K3DyAs2O8 (P-3m1), (0001)-oriented surface; r2SCAN (remark: the crystal distorts in a learned potential; 4f levels left out); semilocal electron affinity 1.63 eV; semilocal ionisation energy 6.28 eV
CdLi2SiTe2S2 (C2); r2SCAN; formation energy -0.86 eV/atom
Nb5In4CuO20 (P2/c); HSE06; theoretical band gap 2.11 eV
Cu3AgI4 (R3m), H interstitial; r2SCAN, against HSE06's band edges; defect's donor level, below the conduction-band bottom 2.44 eV; defect's acceptor level, above the valence-band top 1.08 eV; defect's deepest level, from the nearer band edge 1.08 eV; formation energy of interstitial H⁺ at the valence-band top 1.44 eV
Mg4Sc4La6CaBaGe8H6 (P4mm); r2SCAN; volume 20.9 Å³/atom
In2O3 (Pna21); HSE06; theoretical band gap 2.54 eV [experiment: In2O3 (cubic bixbyite, Ia-3): band gap 2.7 eV (single crystal, photoemission)]
half-Heusler FeTiSb, (331)-oriented surface; r2SCAN; surface energy 1.61 J/m2
Cd5Mg2Sb2Te4 (C2/c), (016)-oriented surface; r2SCAN+rVV10 (remark: perhaps lowered by a distortion); surface energy 0.42 J/m2
Ni11Ge3Si3 (Pmn21); r2SCAN; bulk modulus 187 GPa
AlMnNaO4 (Pmmn); r2SCAN; magnetic moment 0.00 μB/atom
BiPd6Ca (P-6m2); r2SCAN; bulk modulus 122 GPa
ZrHfI8 (P2/c); HSE06; theoretical band gap 2.66 eV
Mg2V2O7 (C2/m); r2SCAN+U; density 3.29 g/cm³; energy above competing phases 12 meV/atom [experiment: Mg2V2O7 (triclinic, P-1): density 3.26 g/cm³ (calculated from unit cell, X-ray)]
CuSi2O5 (P2/m); r2SCAN+U+rVV10; formation energy -2.46 eV/atom
CuPt5Ge3 (I-4m2); r2SCAN; formation energy -0.34 eV/atom
Ni32Zr8Si16C (C2/m), without spin polarization; r2SCAN; formation energy -0.61 eV/atom
InBrF2 (Imma); r2SCAN+rVV10; formation energy -2.12 eV/atom
Pt2PdY (P4/mmm); LDA; shear modulus 79 GPa; Young's modulus 208 GPa
Si15BC16 (Cm), (010)-oriented surface; r2SCAN; surface energy 2.65 J/m2
OsInGaAl (Pmn21), (110) surface; r2SCAN+rVV10; ionization potential 4.61 eV
Zn3AsTe2 (Imm2); r2SCAN+rVV10; density 5.66 g/cm³; energy above competing phases 100 meV/atom; cohesive energy 2.51 eV/atom; states at Fermi level 0.41 per eV per atom
Mg8Bi2Te5 (I-4m2); a fit to the RPA's screening (on r2SCAN's bands); inverse range of the screening 1.07 Å⁻¹
Al2Cu3Sc (Cmmm); r2SCAN; formation energy -0.38 eV/atom
SnBeCuLiS4 (Pc); HSE06; magnetic moment 0.00 μB/atom
SnGe2O6 (P42/mnm), (110)-oriented surface; r2SCAN; surface energy 1.13 J/m2
Y3Ni13Ru2 (Cmmm), (331) surface; r2SCAN; surface energy 2.06 J/m2
CrGaO3 (R3c); HSE06; largest atomic moment 2.47 μB; magnetisation 0.72 T; lead of parallel spins over the best other order 4 meV per magnetic atom
Ac2O3 (P21/m); HSE06; theoretical least direct gap 4.11 eV
Sn2Ta3C2 (P63/mmc); r2SCAN; density 11.18 g/cm³; energy above competing phases 148 meV/atom; cohesive energy 6.88 eV/atom; states at Fermi level 0.33 per eV per atom
Au5MgBa3 (Pnma); r2SCAN; volume 28.5 Å³/atom
α-quartz SiO2 (P3221); r2SCAN+rVV10; shear modulus 45 GPa; Young's modulus 100 GPa [experiment: shear modulus 45 GPa (quartz, isotropic polycrystalline average), Young's modulus 76 GPa (quartz, single crystal, whisker, along whisker axis)]
Hf5Ge2Si3O20 (I41/amd); r2SCAN; density 7.18 g/cm³; energy above competing phases 16 meV/atom; cohesive energy 6.87 eV/atom